Simulation summary

We ran PBE on cubic CaNiF3 in Pm-3m, No. 221 and found that its net magnetic moment μ is 0.2 Bohr magnetons per atom.

We ran r²SCAN+SOC on D03 Cu3Sn and found that its DOS within ~0.2 eV of EF is 0.205 states/eV per atom and its average band velocity magnitude at EF is 12.73 10⁵ m/s.

When cubic RhTa3 in Pm-3m, No. 221 is calculated with WC, the DOS within ~0.2 eV of EF is 1.148 states/eV per atom and the average band velocity magnitude at EF is 3.736 10⁵ m/s.

When PbFCl-type CaFCl is calculated with GW (G0W0@PBEsol), the computed E_gap is 8.9 eV.

We ran PBEsol on Sc2GaN3 in I4/mmm and found that its electron band mass is 0.23 m_0.

We ran r²SCAN+D3(BJ) on ZnSe ((001) in-plane biaxial strain of -0.75%) and found that its directionally averaged hole effective mass (harmonic mean) is 0.282 m_0, its E(ε) − E(0) is 0.656 meV atom⁻¹ and its half-trace of the in-plane stress tensor (compression negative) is -0.653 GPa. Experimentally, unstrained ZnSe (zincblende, F-43m) has a hole mass of 0.6 m_e (300 K).

We ran r²SCAN on cubic Sc3AgN in Pm-3m, No. 221 (remark: without LO-TO splitting) and found that its top zone-centre optical mode is 424 cm⁻¹.

We ran PBEsol on tetragonal CSiGe2 in P-4m2, No. 115 and found that its DOS within ~0.2 eV of EF is 0.072 states/eV per atom, its arithmetic mean of the Voigt and Reuss shear moduli is 75.64 GPa, its polycrystalline Young's modulus (Hill) is 184.9 GPa, its elastic constant C11 is 204.7 GPa, its elastic constant C12 is 50.73 GPa and its elastic constant C13 is 70.48 GPa.

When ceria (CeO2) in Fm-3m (-0.75% biaxial strain in the (001) plane) is calculated with MS2 (remark: doubtful), the directionally averaged hole effective mass (harmonic mean) is 1.389 m_0.

When tetragonal AuTa in P4/mmm, No. 123 is calculated with PET-OMAD-S (machine-learned potential) (remark: without LO-TO splitting), the top zone-centre optical mode is 150 cm⁻¹.

We ran LDA (VWN) on cubic ZnS ((001) in-plane biaxial strain of +2.4%) and found that its computed minimum direct band gap is 1.794 eV. In experiments on unstrained ZnS (zincblende, F-43m), the band gap is 3.54 eV (300 K, direct).

We ran PBEsol on rhombohedral perovskite KNbO3 and found that its frequency of the lowest Γ-point optical mode (negative values denote imaginary frequencies) is 179.3 cm⁻¹, its directionally averaged lattice thermal conductivity κL at room temperature is 8.184 W/m·K, its in-plane (⊥ c) lattice thermal conductivity at room temperature is 8.270 W/m·K, its c-axis component of the lattice thermal conductivity tensor at room temperature is 8.013 W/m·K and its lattice thermal conductivity (κxx + κyy + κzz)/3 at room temperature with one isotope per element is 8.231 W/m·K. In experiments on KNbO3 (orthorhombic, Amm2), the thermal conductivity is 4 W/(m K).

When GaAlP2 in I-42d is calculated with PBEsol (remark: doubtful), the electron band mass is 0.34 m_0.

We ran PBEsol on trigonal ScGaN2 in P3m1, No. 156 (under biaxial strain of +2% in the (0001) plane, other dimensions fixed) and found that its average nearest-neighbour interatomic distance is 2.008 Å, its shortest bond length from Ga to its first coordination sphere is 1.961 Å and its longest Ga–X distance (X = first-shell neighbor) is 2.049 Å.

When hexagonal YGa2 in P6/mmm, No. 191 (external pressure of 1 GPa) is calculated with PBEsol, the (ρλ)_ab is 13.15 10⁻¹⁶ Ω m² and the bulk resistivity × MFP, c direction is 17.29 10⁻¹⁶ Ω m².

We ran PBE on tetragonal CaWO4 and found that its formation energy per atom is -2.6 eV per atom. As measured, CaWO4 (I41/a) has a formation enthalpy of -387 kcal/mol (298 K).

We ran r²SCAN on tetragonal CsNaS in P4/nmm, No. 129 (external pressure of 0.5 GPa) and found that its electron band mass is 0.63 m_0.

When ZnAl2Te4 in I-4 is calculated with PET-OMAD-S (machine-learned potential), the cell volume per atom is 30 Å³/atom.

We ran LDA on TaTiC2 in P4/mmm and found that its Debye temperature from elastic constants is 732.0 K.

When ScInYN3 in P3m1 is calculated with PBEsol, the compression modulus is 185 GPa.

When Os in P63/mmc (at 3 GPa) is calculated with PBEsol, the relative change in volume ΔV/V0 is -0.680 %.

When L10 TiGa is calculated with PBEsol (remark: without LO-TO splitting), the top zone-centre optical mode is 272 cm⁻¹.

When L12 Zr3Al (external pressure of 2 GPa) is calculated with r²SCAN, the cell volume per atom is 21 Å³/atom. Measurements on Zr3Al (Pm-3m) at ambient pressure find a volume of 21.18 Å³/atom (diffraction).

We ran PBEsol on cubic Cs2GeF6 in Fm-3m, No. 225 and found that its cell volume per atom is 20 Å³/atom. As measured, it has a volume of 20.18 Å³/atom (diffraction).